Ca2PdO4 (space group Cmmm)
functional: HSE06
computed energy band gap: 2.9 eV

LuIr4Au (space group F-43m)
functional: PBEsol
ΔEf: -0.2 eV per atom

manganese(II) oxide (space group P6_3mc), same cell size and shape as CdO
functional: PBEsol
remark: without LO-TO splitting
ω_max(Γ): 349 cm^-1
observed: unstrained MnO (rhombohedrally distorted rock salt, type-II antiferromagnetic, Fm-3m): highest zone-centre phonon 293.6 cm⁻¹ (single crystal, 4.3 K, inelastic neutron scattering)

TiSiC2 (space group Pmc2_1)
functional: PBEsol
remark: doubtful: it relaxed to a cell whose proportions differ from the given one's by over 8%
ΔEf: -0.1 eV per atom

ordered AgI0.75Br0.25 (space group I-42m)
functional: PBEsol
elastic constant C13: 32.53 GPa
elastic constant C33: 38.62 GPa
elastic constant C44: 9.03 GPa
Poisson's ratio (Hill): 0.420
polycrystalline longitudinal elastic wave velocity vl: 2.722 km/s
polycrystalline transverse sound velocity: 1.012 km/s

CaPtGe (space group Imm2)
functional: HSE06
ΔEf: -1.0 eV per atom

LaCo2Ge2 (space group I4/mmm)
functional: SCAN+rVV10
V/N: 17 A^3/atom

YZnSn2 (space group P4/nmm), -0.5% biaxial strain in the (001) plane
functional: r²SCAN
V/N: 23 A^3/atom

Sb4Se3 (space group R-3m), -1% uniaxial strain along [1-100]
functional: r²SCAN+D3(BJ)
lowest ω_opt(Γ) (< 0 if imaginary): 25.51 cm^-1

CdHg2Zn2Se5 (space group I-4m2)
functional: CAM-B3LYP
computed energy band gap: 3.2 eV

BaCuZn2 (space group R-3m)
functional: LDA
DOS near EF (about ±0.2 eV): 0.661 states/eV per atom
⟨vF⟩: 5.172 10⁵ m/s

NaZr2PTe2 (space group R-3m)
functional: TPSS
computed energy band gap: 0.0 eV

Cr3Ru (space group Immm)
functional: LDA
remark: doubtful: it includes the strain energy of another functional's geometry
ΔEf: 0.1 eV per atom

Pd2AgCu3 (space group P4/mmm)
functional: r²SCAN
lattice parameter a: 3.020 angstrom
c: 8.930 angstrom
mass density: 10.43 g/cc
nearest-neighbor distance averaged over all atoms: 2.586 angstrom

LaZnGa2 (space group R-3m)
functional: HSE12s
V/N: 22 A^3/atom

V2RhC (space group P6_3/mmc)
functional: HSEsol+SOC
computed energy band gap: 0.0 eV